orthorhombic Bi2PbS4 in Pnma | LDA | shear modulus of a randomly oriented polycrystal: 29.6 GPa | E_iso: 76.4 GPa | Poisson's ratio (polycrystalline average): 0.290 | C11: 92.5 GPa | C12: 41.0 GPa | C13: 36.8 GPa
gahnite (zinc aluminate), on the r2SCAN structure | mTASK | computed direct gap Eg^dir: 6.07 eV
D022 VAl3 in I4/mmm | PET-OMATPES (a learned potential that was trained on r2SCAN), at its own relaxed structure and not DFT's | mean atomic volume: 14.4 Å³ per atom
pyrophanite (manganese(II) titanate) | r2SCAN+D3 (remark: D3 may have made this false) | a-axis length: 5.136 Å | c: 14.277 Å; vs measured: a = 5.137 Å (ilmenite, 298 K)
pyrite-type platinum diarsenide | PBE | bulk elastic modulus: 136 GPa; vs measured: bulk modulus = 224 GPa (cubic pyrite, powder, synchrotron X-ray diffraction in diamond anvil cell)
α-lithia | BLYP | C33: 203 GPa | C44: 54.4 GPa | C66: 54.4 GPa; vs measured: C44 = 67 GPa
calcium metagermanate perovskite in Pnma | revTPSS | mean atomic volume: 10.5 Å³ per atom; vs measured: volume = 10.32 Å³/atom (diffraction)
Yb in Fm-3m | PBEsol | a-axis length: 5.070 Å; vs measured: a = 5.46 Å (fcc, 298 K)